Calculated properties

- Zr3Ge2 in P4/mbm, No. 127: phonons alone in PBEsol, at 300 K electron λ_mfp(300 K) 4.5 nm
- Y3Mg2Ru in P4/mmm: phonons alone in PBEsol, at 300 K electron λ_mfp(300 K) 5.4 nm
- La3V2N6 in I4/mmm, No. 139: phonons alone in PBEsol, at 300 K electron λ_mfp(300 K) 4.5 nm
- Zr2Ge3Si in Pmma: phonons alone in PBEsol, at 300 K electron λ_mfp(300 K) 12.4 nm
- Ge2Se3 in P-3m1: phonons alone in PBEsol, at 300 K electron λ_mfp(300 K) 4.4 nm
- antiperovskite La3InN in Pm-3m, No. 221: phonons alone in r²SCAN, at 300 K electron λ_mfp(300 K) 6.7 nm, ρ_ph(300 K) 39.66 μΩ-cm
- Hf2Zr2C3 in C2/c, No. 15: phonons alone in PBEsol, at 300 K electron λ_mfp(300 K) 12.1 nm
- HfGe2 in Cmcm: the Boltzmann equation for a metal (on r²SCAN's electron-phonon coupling, with PBEsol's spin-orbit correction) electron λ_mfp(300 K) 9.1 nm, ρ_ph(300 K) 29.25 μΩ-cm, ρ(300 K) for 8 nm × 8 nm wire (r2SCAN, SOC-corrected where applicable) 43.0 μΩ-cm, r2SCAN Drude scattering time τ of electrons at room temperature, including any SOC correction 13.0 fs, resistivity along the most resistive direction divided by that along the least resistive (r²SCAN, any spin-orbit correction included) 3.19, phonon-limited resistivity at room temperature along the most conductive direction (r2SCAN, with any spin-orbit correction) 22.24 μΩ-cm [expt.: resistivity = 170 μΩ cm (polycrystal, 293 K, four-probe)]
- Ca2Ni2Rh in Immm: phonons alone in PBEsol, at 300 K electron λ_mfp(300 K) 17.4 nm
- Cs2Th3Te6 in C2/m, No. 12: phonons alone in PBEsol, at 300 K electron λ_mfp(300 K) 1.6 nm
- Sc6N5 in C2/m, No. 12: phonons alone in PBEsol, at 300 K electron λ_mfp(300 K) 15.2 nm
- Ti4GaC2 in Cmcm, No. 63: phonons alone in PBEsol, at 300 K electron λ_mfp(300 K) 5.1 nm